In$_3$P$_2$As (space group Imm2) / optB88-vdW / atomic volume: 27.9 Å3/atom
ordered Mg$_{0.75}$Cd$_{0.25}$Ge$_2$ (space group R$\bar{3}$m) / hybrid DFT (HSE06) / atomic volume: 21.4 Å3/atom
ordered YSe$_{0.75}$S$_{0.25}$ (space group Pm$\bar{3}$m) / DFT (r2SCAN) / atomic volume: 23.2 Å3/atom
calcium pyroantimonate (space group C2/m) / DFT (PBEsol) / atomic volume: 16.1 Å3/atom [observed: Ca2Sb2O7 (Fd-3m): volume 12.27 Å³/atom (diffraction)]